First-principles data

| compound | space group | functional | cell volume per atom [Å3/atom] | experimental value |
|---|---|---|---|---|
| K3BP2 | C2/c, No. 15 | DFT-r2SCAN | 29 | volume = 29.20 Å³/atom (diffraction) |
| Cu2HgPbS4 | I-42m, No. 121 | DFT-r2SCAN | 22 | - |
| LiInSn2O6 | R3, No. 146 | DFT-PBEsol | 12 | - |
| InRhF6 | R-3 | WC | 13 | - |